Simulation summary

Formula; Symmetry; System; experiment; Functional; Remark; Result
VNbO4; #8; -; -; DFT (PBEsol); -; minimum distance from V to any other atom 1.737 angstrom
CaAl2Ge2; #164; -; -; LAK; -; computed bandgap 0.00 eV
Nb2CSi; Pmmn; at 8 GPa; -; PET-OMAD-S (machine-learned potential); -; cell volume per atom 13.3 A^3/atom
Cs2Pb2Cl3Br3; #47; -; -; SevenNet-0 (machine-learned potential); -; bulk elastic modulus 20 GPa
wurtzite gallium arsenide; #186; -; GaAs (F-43m): transverse speed of sound = 3.35 km/s (300 K), Debye temperature = 345 K (calorimetric, low-temperature T^3 limit of the heat capacity); SevenNet-0 (machine-learned potential); -; "transverse sound velocity vt of the polycrystalline aggregate 2.308 km/s; Debye characteristic temperature from elastic data 266.8 K"
RuCoNi2Si8; #99; -; -; DFT (PBEsol); -; average DOS within approximately ±0.4 eV of the Fermi level 0.287 states/eV per atom
perovskite KMgF3; Pm-3m; +3% biaxial strain in the (001) plane, other dimensions held; "unstrained KMgF3 (Pm-3m): refractive index = 1.404 (at 632.8 nm); unstrained KMgF3 (cubic perovskite, Pm-3m): electronic permittivity = 2.04"; DFT (PBE); -; "one-third of the trace of the high-frequency dielectric tensor 2.044; isotropically averaged refractive index n(λ → ∞) 1.430; birefringence (ne − no) -0.004"
CoNi2Cu; #10; -; -; DFT-LDA; -; total magnetic moment per atom 0.71 μ_B/atom
silver sulfide; #63; biaxial ε∥ = +1.2%, (100) plane; unstrained Ag2S (P21/c): volume = 17.97 Å³/atom (diffraction); DFT (PBE); -; cell volume per atom 21.3 A^3/atom
Ta3Si5Ge8; #25; -; -; PET-MAD-S 1.6 (machine-learned potential); without LO-TO splitting; ω_max(Γ) 398 cm^-1
Ge3Si; #156; -; -; AM05; -; lowest Γ-point phonon frequency excluding acoustic modes (imaginary reported as negative) 44.63 cm^-1
CrSi2-type HfSn2; -; biaxial ε∥ = -1.2%, (0001) plane; -; DFT (PBE); -; cell volume per atom 22.7 A^3/atom